Calculated properties

At the r2SCAN meta-GGA level, copper technetium oxide (CuTcO4) [I-4] shows a density of 3.12 g/cm³ and a cohesive energy of 4.84 eV/atom. According to r2SCAN meta-GGA, lithium rhenium manganese hydride (LiReMn2H6) [Fm-3m] has a net moment of 0.0 μB/atom. According to DFT (PBE), NiCr2O7 [P21] has a volume of 15 Å³/atom. According to HSEsol, Pb2GeSe4 [Ama2] has a calculated band gap of 1.7 eV. Experiment gives Pb2GeSe4 (I-43d) a band gap of 1.42 eV (optical). According to PBEsol+DMFT at 600 K with a fixed double counting, nickel platinum oxide (NiPtO2) [R-3m] (double counting: fixed, kelvin: 600) has a magnetic ions' share of the states at the poorer edge of the gap by DMFT, taken as 0 if there is no gap or a wide band sets it of 0.0 %. At the r2SCAN+U level, lithium nickel iron fluoride (LiNiFe2F7) [P-1] shows a volume of 11 Å³/atom. At the PBEsol+DMFT at 600 K, paramagnetic level, barium iron rhenium oxide (Ba2FeReO6) [P6_3mc] (double counting: following, kelvin: 600) shows a paramagnet's gap by DMFT of 0.0 eV, a paramagnet's largest lasting local moment along one axis by DMFT of 4.7 μB and a largest instantaneous local moment along one axis by DMFT of 4.69 μB. At the r2SCAN+U level, RbCrHfF7 [Amm2] shows a density of 4.98 g/cm³ and an energy above competing phases of 41 meV/atom. At the r2SCAN+D4 level, BiLi4Se2I3 [R3m] shows a volume of 29 Å³/atom. At the r2SCAN meta-GGA level, manganese iron nitride (MnFeN2) [F-43m] shows a volume of 11 Å³/atom. According to HSE06 hybrid DFT, cesium silver molybdenum chloride (Cs2AgMoCl6) [Fm-3m] has a calculated band gap of 2.8 eV. According to r2SCAN meta-GGA, barium rhodium germanide (BaRh4Ge4) [I422] (non-spin-polarized) has a volume of 19 Å³/atom. At the r2SCAN+rVV10 level, thallium lead mercury telluride (Tl2PbHgTe4) [C222] shows a shear modulus of 7 GPa and a Young's modulus of 19 GPa. According to DFT (PBE), PrOBr (praseodymium oxide bromide) [P4/nmm] (remark: 4f moments left out) has a net moment of 0.0 μB/atom. At the r2SCAN+D4 level, NH2TeF5 [P2_1] shows a net moment of 0.0 μB/atom. At the r2SCAN+rVV10 level, CsFeO2 [I-42d] shows a largest atomic moment of 3.47 μB, a magnetisation of 0.00 T and a lead of parallel spins over the best other order of -494.9 meV per magnetic atom. In the lab, CsFeO2 (Pbca) shows an ordered moment of 3.9 μB (for Fe, neutron powder diffraction). According to r2SCAN+U, manganese chromium oxide (MnCr2O6) [P2_1/c] has a largest atomic moment of 2.67 μB, a magnetisation of 0.96 T, a size of the spin polarisation at Fermi level of 100 % and a lead of parallel spins over the best other order of 13 meV per magnetic atom. According to r2SCAN meta-GGA, mercury iron sulfide (HgFe2S4) [I-42m] has an energy of formation of -0.4 eV/atom. At the r2SCAN+rVV10 level, barium palladium oxide (BaPd3O6) [C2/m] shows a net moment of 0.0 μB/atom. At the r2SCAN meta-GGA level, EuIr4In2Ge4 [I-42m] shows a largest atomic moment of 6.80 μB, a magnetisation of 0.00 T and a lead of parallel spins over the best other order of -5 meV per magnetic atom. At the DFT (PBE) level, intermetallic EuMgGa [Pnma] shows an energy of formation of -0.4 eV/atom. According to r2SCAN meta-GGA, MgZrIrGa [F-43m] has a net moment of 0.0 μB/atom. At the r2SCAN meta-GGA level, gadolinium gold silicide (GdAuSi) [P-6m2] shows an energy of formation of -0.9 eV/atom. According to r2SCAN+U+rVV10, vanadium tungsten bromide (V2WBr12) [P-31m] (remark: the magnetic order is undecided) has a largest atomic moment of 1.85 μB, a magnetisation of 0.11 T and a lead of parallel spins over the best other order of 0.0 meV per magnetic atom. At the DFT (PBE) level, intermetallic Zr4Os5Al [R-3m] shows a volume of 17 Å³/atom. At the r2SCAN meta-GGA level, Sr2Pd [Pnma] shows a volume of 33 Å³/atom. According to r2SCAN+rVV10, BiCs4SbCl12 [R-3m] has an energy of formation of -1.7 eV/atom. At the r2SCAN+U level, NiCr(BO3)2 [R-3] shows a volume of 9 Å³/atom. At the r2SCAN meta-GGA level, yttrium iron sulfide (Y3Fe4S8) [C2] shows an energy of formation of -1.3 eV/atom. At the DD-RSH-CAM with spin-orbit coupling level, B1 strontium monotelluride shows a calculated excess of the least direct gap over the band gap by DD-RSH-CAM of 0.86 eV. According to r2SCAN meta-GGA, lithium calcium beryllium nitride (Li2CaBeN2) [P-42_1m] has a volume of 12 Å³/atom. At the r2SCAN+U level, chromium thorium oxide (CrThO3) [Pnma] shows an energy of formation of -3.2 eV/atom.